DFT-PBE gives ZrTaNbN3 (space group Imm2) (+1% uniaxial strain along [100]) a V/N of 11 Å³ per atom.

DFT-PBE gives LiSc₂Ga₂ (space group P4/mbm) a V/N of 19 Å³ per atom.

DFT-PBEsol predicts that MoCo₃GeSi₃ (space group R3) (external pressure of 6 GPa) has a V/N of 12 Å³ per atom.

rigid-ion Morse (force field) gives SrAl₂ZrO₆ (space group P4/mmm) a V/N of 10 Å³ per atom.

PET-OMat-S (machine-learned potential) gives Ti₂WNiSi₄ (space group Pm) ((001) biaxial strain, ε = +2.4%) a V/N of 14 Å³ per atom.

DFT (LDA) gives wurtzite AlAs (space group P6₃mc) a V/N of 22 Å³ per atom. Measurements on AlAs (F-43m) find a volume of 22.67 Å³/atom (diffraction).

DFT-PBEsol gives In2GaAlS6 (space group R3) a V/N of 20 Å³ per atom.

DFT-PBE gives ordered Mg₀.₅Zn₀.₅F₂ (space group P4̄2₁m) ((001) biaxial strain, ε = +2%) a V/N of 12 Å³ per atom.

PET-OMat-S+D3(BJ) (machine-learned potential) predicts that SiBr₄ (space group P4̄3m) has a V/N of 36 Å³ per atom. Measurements on SiBr4 (P21/c) find a volume of 33.91 Å³/atom (147 K, diffraction).

DFT-r2SCAN predicts that Ba₂AlNbO₆ (space group P4/mmm) has a V/N of 13 Å³ per atom.

DFT (LDA) gives Na₅AsF₂ (space group P4/mmm) (external pressure of 12 GPa) a V/N of 15 Å³ per atom.

DFT (LDA) gives NaBiTi₂O₆ (space group P4mm) a V/N of 12 Å³ per atom.